crystal & space group & case & theory & remark & result & measured \\
\hline
HfPtSi & Pnma, no. 62 & (0 0 1) slab, 15.0 Å thick film & vdW-DF2 & - & work function Φ 4.05 eV & - \\
LaPd2Sb2 & P4/nmm & Pb substituting for Sb (5-fold site), 25% Pb & LAK & - & density of electronic states g(E) within roughly 0.4 eV on either side of the Fermi level 0.406 states/eV per atom & - \\
TlAg$_3$Se$_2$ & C2/m, no. 12 & - & LAK & - & formation energy per atom -0.28 eV per atom & TlAg3Se2 (phase not stated): formation enthalpy = -116.8 kJ/mol (298 K, EMF) \\
ScInSiGeO$_7$ & P1, no. 1 & P$_\text{O}$ center (site 2 of 7), 1 in every 21 substituted & DFT (LDA) & doubtful & calculated width of the largest electronic gap close to E$_F$ 0.783 eV & - \\
KAlGeO4 & P31c & Si substituting for Al, 25% Si & DFT-PBEsol & doubtful: the moment doesn't fit the electron count, so bands are partly filled on this k-mesh & total spin moment m$_s$ of the cell 0.875 μB; highest spin moment of any atom 0.231 μB & - \\
GdFeO3-type LaTiO$_3$ & - & (0 0 1) slab, 8.3 Å thick film & DFT-PBE & doubtful: it includes the strain energy of another functional's geometry & E$_{surf}$ 1.15 J/m² & - \\
orthorhombic Ni$_3$Sb & - & - & PET-OMat-S (machine-learned potential) & - & volume per atom 12.9 Å^3/atom & volume = 13.02 Å³/atom (diffraction) \\
rutile TiO$_2$ & - & (0 0 1) slab, 5.9 Å thick film & DFT-r2SCAN & doubtful: it includes the strain energy of another functional's geometry & E$_{surf}$ 1.26 J/m² & TiO2 (rutile, P42/mnm): mean surface energy = 2.2 J/m² (anhydrous surface) \\
Pt2Pd3 & C2/m & (100) surface, 12.1 Å film & WC & - & work function Φ 5.21 eV & - \\
MgZnCd$_2$F$_8$ & Immm, no. 71 & - & PBE+D3 & doubtful: it includes the strain energy of another functional's geometry & energy of mixing ΔE$_{mix}$ (reference states: MgCdF$_4$ and ZnCdF$_4$, both in space group Cmmm) 0.225 meV atom⁻¹ & - \\
ScGaN2 & P4/mmm & - & PET-OMAD-S (machine-learned potential) & - & volume per atom 10.4 Å^3/atom & - \\
PtAs & P6$_3$/mmc, no. 194 & Ge$_\text{As}$ center, dopant: Ge, 6.25% & DFT-PBE & - & density of electronic states g(E) within roughly 0.4 eV on either side of the Fermi level 0.520 states/eV per atom & - \\
Hf$_3$Se$_5$S & P31m, no. 157 & - & MACE-MPA-0+D3(BJ) (machine-learned potential) & - & volume per atom 23.4 Å^3/atom & - \\
RbMgBO3 & P63/mmc & - & DFT-r2SCAN & - & cell length a 5.333 angstrom; length of lattice vector c 5.655 angstrom & - \\
GaAlAsSb & P3m1, no. 156 & (11$\bar{2}$0) slab, 8.3 Å thick film & DFT-PBEsol & - & ⟨d$_{NN}$⟩ 2.482 angstrom; extent of the slab's atomic coordinates along the surface normal 7.119 angstrom; shortest interatomic distance 2.411 angstrom & - \\
NaInH$_2$O$_2$ & C2, no. 5 & - & DFT (LDA) & doubtful & volume per atom 11.2 Å^3/atom & - \\
Sc$_5$InN$_6$ & C2/m, no. 12 & - & DFT-PBE & - & calculated band gap 0.57 eV & - \\
InGaNSb & R3m, no. 160 & - & r2SCAN+D3(BJ) & - & density of electronic states g(E) within roughly 0.2 eV on either side of the Fermi level 0.198 states/eV per atom & - \\
RbWO3 & Pm-3m & - & r2SCAN+rVV10 & - & density of electronic states g(E) within roughly 0.4 eV on either side of the Fermi level 0.204 states/eV per atom & - \\
NaLiTaNbO$_6$ & C2, no. 5 & - & DFT-PBEsol & doubtful: the cell and its end members may not have kept one structure & energy of mixing ΔE$_{mix}$ (reference states: Li$_2$TaNbO$_6$ and Na$_2$TaNbO$_6$, both in space group C2) -1.115 meV atom⁻¹ & - \\
Mg$_3$Zn$_2$CdO$_6$ & P31m, no. 157 & (10$\bar{1}$0) slab, 14.9 Å thick film & DFT-r2SCAN & - & E$_{surf}$ 1.29 J/m² & - \\
LiAlSi & P4/nmm, no. 129 & - & DFT-PBEsol & - & formation energy per atom -0.15 eV per atom & - \\
GeSi$_5$C$_5$Sn & P3m1, no. 156 & Ga$_\text{Si}$ center (site 1 of 5), 1 in every 20 substituted & vdW-DF-C09 & - & density of electronic states g(E) within roughly 0.4 eV on either side of the Fermi level 0.091 states/eV per atom & - \\
Bi4S3Te3 & P1 & neutral S vacancy (site 2 of 3), 30-atom cell, from the pure elements & DFT (LDA) & doubtful: it includes the strain energy of another functional's geometry & formation energy E$_f$ 2.01 eV & - \\
In$_2$Al$_2$SiO$_8$ & C2/m, no. 12 & - & DFT-PBE & - & formation energy per atom -2.21 eV per atom & - \\
Ta$_3$NbS$_8$ & Cm, no. 8 & V$_\text{S}$[0] center (site 2 of 4), 24-atom supercell, referenced to the pure elements & DFT (LDA) & doubtful: it includes the strain energy of another functional's geometry & formation energy E$_f$ 3.03 eV & - \\
alpha-quartz-type BeF$_2$ & - & (0001) slab, 7.0 Å thick film & SevenNet-0 (machine-learned potential) & - & E$_{surf}$ 0.79 J/m² & - \\
Mo$_2$S$_3$Se & Pm, no. 6 & isolated sheet, 2-layer stack & HSE06@PBE & doubtful & ionisation energy 5.12 eV & - \\
orthorhombic ZnSb & Pbca, no. 61 & (0 0 1) slab, 4.0 Å thick film & DFT-PBEsol & - & ionisation energy 4.47 eV & - \\
SnGe & F-43m & - & PET-OMAD-S (machine-learned potential) & - & volume per atom 28.5 Å^3/atom & - \\
Si$_3$GeSn$_2$ & Imm2, no. 44 & (1 0 0) slab, 6.2 Å thick hydrogen-passivated film & DFT-PBEsol & - & excess energy per unit surface area vs. the bulk and free H$_2$ molecules 0.260 J/m² & - \\
C11b FeAl$_2$ & - & (1 1 0) slab, 4.2 Å thick film & DFT-PBEsol & doubtful & work function Φ 4.60 eV & - \\